Simulation summary

| crystal | space group | case | theory | remark | result | experiment |
|---|---|---|---|---|---|---|
| Au$_4$Ag$_2$Cd$_3$ | C2/m | -0.8% (010) biaxial strain | DFT-r2SCAN | - | unit-cell edge length a 9.506 angstrom; unit-cell parameter b 3.056 angstrom; cell length c 11.81 angstrom; mass density 13.31 g/cm³; mean nearest-neighbour distance 2.823 angstrom; shortest Cd–neighbor distance in the first coordination shell 2.755 angstrom | - |
| Ba$_3$B$_2$Cr$_3$O$_{12}$ | P$\bar{6}$2m | - | PBE+U | - | unit-cell edge length a 8.800 angstrom; cell length c 3.789 angstrom | - |
| C$_{10}$H$_6$Cl$_2$N$_2$O$_4$ | P$\bar{1}$ | - | r2SCAN+D3(BJ) | - | unit-cell edge length a 4.725 angstrom; unit-cell parameter b 5.849 angstrom; cell length c 10.45 angstrom; mass density 1.740 g/cm³; mean nearest-neighbour distance 1.213 angstrom; shortest Cl–neighbor distance in the first coordination shell 1.722 angstrom | a = 4.782, b = 5.826, c = 10.702 Å (single crystal, 150 K, single-crystal X-ray diffraction, on the paper's own axes) |
| ordered Y$_2$PTe$_{0.25}$Se$_{0.75}$ | Imm2 | at 0.5 GPa | DFT-r2SCAN | - | unit-cell edge length a 4.022 angstrom; unit-cell parameter b 27.54 angstrom; cell length c 6.964 angstrom; mass density 5.166 g/cm³; mean nearest-neighbour distance 2.825 angstrom; shortest P–neighbor distance in the first coordination shell 2.753 angstrom | - |
| Ru$_6$Al$_5$P | Immm | - | DFT-r2SCAN | - | unit-cell edge length a 4.181 angstrom; unit-cell parameter b 5.941 angstrom; cell length c 12.55 angstrom; mass density 8.226 g/cm³; mean nearest-neighbour distance 2.515 angstrom | - |
| HfCoSi | Pnma | -2.4% (001) biaxial strain | DFT-r2SCAN | - | unit-cell edge length a 6.208 angstrom; unit-cell parameter b 3.720 angstrom; cell length c 7.171 angstrom; mass density 10.65 g/cm³; mean nearest-neighbour distance 2.418 angstrom; shortest Hf–neighbor distance in the first coordination shell 2.678 angstrom | - |
| Ti$_4$Ru$_2$Fe$_4$Ir$_2$Zn$_3$Ga | Fmm2 | - | DFT-r2SCAN | doubtful | unit-cell edge length a 8.439 angstrom; unit-cell parameter b 8.527 angstrom; cell length c 12.14 angstrom; mass density 9.635 g/cm³; mean nearest-neighbour distance 2.578 angstrom; shortest Fe–neighbor distance in the first coordination shell 2.533 angstrom | - |
| Mg2Pb3S3Se2 | R-3m | - | DFT-r2SCAN | - | unit-cell edge length a 4.051 angstrom; cell length c 50.83 angstrom; mass density 6.375 g/cm³; mean nearest-neighbour distance 2.820 angstrom | - |
| H-phase Ti$_2$AlC | - | +1% [0001] uniaxial strain | DFT-r2SCAN | - | unit-cell edge length a 3.050 angstrom; cell length c 13.85 angstrom; mass density 4.009 g/cm³; mean nearest-neighbour distance 2.304 angstrom; shortest Al–neighbor distance in the first coordination shell 2.907 angstrom; longest center-to-vertex distance in the Al coordination polyhedron 3.050 angstrom | unstrained Ti2AlC (211 MAX phase, P63/mmc): density = 4.1 g/cm³; unstrained Ti2AlC (P63/mmc): a = 3.06, c = 13.647 Å (powder XRD) |
| rock-salt mercury telluride | Fm$\bar{3}$m | at 3 GPa | DFT-r2SCAN | - | unit-cell edge length a 5.997 angstrom; mass density 10.11 g/cm³; mean nearest-neighbour distance 2.999 angstrom; shortest Hg–neighbor distance in the first coordination shell 2.999 angstrom; longest center-to-vertex distance in the Hg coordination polyhedron 2.999 angstrom; ΔV/V$_0$ -4.841 % | HgTe (coloradoite, F-43m) at ambient pressure: density = 8.0855 g/cm³ (X-ray) |
| CCl2OS | P21/c | - | rVV10 | - | unit-cell edge length a 5.859 angstrom; unit-cell parameter b 10.39 angstrom; cell length c 6.943 angstrom; mass density 2.077 g/cm³; mean nearest-neighbour distance 1.602 angstrom; angle β between the conventional lattice vectors a and c 97.68 ° | a = 6.034, b = 10.311, c = 7.226 Å (single crystal, 130 K, single-crystal X-ray diffraction, on the paper's own axes) |
| Ag7Cu | P4/mmm | -2% biaxial strain in the (110) plane | DFT-r2SCAN | - | unit-cell edge length a 2.922 angstrom; cell length c 15.31 angstrom; mass density 10.41 g/cm³; mean nearest-neighbour distance 2.755 angstrom; shortest Cu–neighbor distance in the first coordination shell 2.622 angstrom; longest center-to-vertex distance in the Cu coordination polyhedron 2.922 angstrom | - |
| SnSi$_2$ | Pmna | +2% [010] uniaxial strain | DFT-r2SCAN | - | unit-cell edge length a 4.017 angstrom; unit-cell parameter b 12.80 angstrom; cell length c 5.675 angstrom; mass density 3.980 g/cm³; mean nearest-neighbour distance 2.453 angstrom; shortest Sn–neighbor distance in the first coordination shell 2.606 angstrom | - |
| In$_2$Al$_2$Ga$_2$Te$_5$Se | Cm | +1.5% [010] uniaxial strain | HSE06+D3 | - | unit-cell edge length a 17.85 angstrom; unit-cell parameter b 4.167 angstrom; cell length c 10.73 angstrom; mass density 4.901 g/cm³; mean nearest-neighbour distance 2.615 angstrom; shortest Ga–neighbor distance in the first coordination shell 2.428 angstrom | - |
| Ag$_4$TeO$_4$S | P2$_1$3 | at 5 GPa | DFT-r2SCAN | - | unit-cell edge length a 8.499 angstrom; mass density 7.089 g/cm³; mean nearest-neighbour distance 1.980 angstrom; shortest O–neighbor distance in the first coordination shell 1.460 angstrom; longest center-to-vertex distance in the O coordination polyhedron 1.485 angstrom; ΔV/V$_0$ -7.810 % | Ag4TeO4S (P213) at ambient pressure: a = 8.626 Å (powder X-ray diffraction) |
| Si$_5$Ge$_6$C | P3m1 | - | DFT-r2SCAN | - | unit-cell edge length a 3.829 angstrom; cell length c 18.78 angstrom; mass density 4.096 g/cm³; mean nearest-neighbour distance 2.295 angstrom; shortest C–neighbor distance in the first coordination shell 2.005 angstrom; longest center-to-vertex distance in the C coordination polyhedron 2.005 angstrom | - |
| Mo2InGaO8 | Imm2 | at 2.5 GPa | DFT-r2SCAN | - | unit-cell edge length a 6.542 angstrom; unit-cell parameter b 6.599 angstrom; cell length c 6.239 angstrom; mass density 6.220 g/cm³; mean nearest-neighbour distance 1.955 angstrom; shortest Mo–neighbor distance in the first coordination shell 1.877 angstrom | - |
| Mo2WMn6Si3 | C2/m | - | DFT-r2SCAN | - | unit-cell edge length a 8.183 angstrom; unit-cell parameter b 5.683 angstrom; cell length c 6.400 angstrom; mass density 9.192 g/cm³; mean nearest-neighbour distance 2.489 angstrom; angle β between the conventional lattice vectors a and c 106.6 ° | - |
| Tl$_2$MnSnTe$_4$ | I$\bar{4}$2m | +1% (001) biaxial strain | DFT-r2SCAN | - | unit-cell edge length a 8.732 angstrom; cell length c 7.094 angstrom; mass density 6.711 g/cm³; mean nearest-neighbour distance 2.973 angstrom; shortest Mn–neighbor distance in the first coordination shell 2.782 angstrom; longest center-to-vertex distance in the Mn coordination polyhedron 2.782 angstrom | unstrained Tl2MnSnTe4 (I-42m): a = 8.45 Å |
| Ta2Mo5 | R-3m | - | DFT-r2SCAN | - | unit-cell edge length a 4.507 angstrom; cell length c 19.43 angstrom; mass density 12.27 g/cm³; mean nearest-neighbour distance 2.721 angstrom; shortest Ta–neighbor distance in the first coordination shell 2.758 angstrom; longest center-to-vertex distance in the Ta coordination polyhedron 3.181 angstrom | - |
| LaInS2 | R-3m | at 0.5 GPa | DFT-HSE06 | - | unit-cell edge length a 4.230 angstrom; cell length c 22.23 angstrom; mass density 4.597 g/cm³; mean nearest-neighbour distance 2.982 angstrom; shortest In–neighbor distance in the first coordination shell 3.262 angstrom; longest center-to-vertex distance in the In coordination polyhedron 3.262 angstrom | - |
| Ca$_3$Co$_2$O$_6$ | R$\bar{3}$c | - | PBE+U | - | unit-cell edge length a 9.116 angstrom; cell length c 10.46 angstrom | a = 9.071, c = 10.375 Å (powder, 295 K, Powder X-ray diffraction) |
| Ag8Li | P-3m1 | -0.75% uniaxial strain along [0001] | DFT-r2SCAN | - | unit-cell edge length a 2.912 angstrom; cell length c 20.83 angstrom; mass density 9.446 g/cm³; mean nearest-neighbour distance 2.840 angstrom; shortest Ag–neighbor distance in the first coordination shell 2.756 angstrom; longest center-to-vertex distance in the Ag coordination polyhedron 2.912 angstrom | - |
| BaNiO3 | P63mc | +1.5% biaxial strain in the (0001) plane | DFT-PBEsol | - | unit-cell edge length a 5.692 angstrom; cell length c 4.772 angstrom; mass density 6.053 g/cm³; mean nearest-neighbour distance 2.069 angstrom; shortest Ni–neighbor distance in the first coordination shell 1.871 angstrom; longest center-to-vertex distance in the Ni coordination polyhedron 1.874 angstrom | unstrained BaNiO3 (P63mc): a = 5.631, c = 4.808 Å (diffraction) |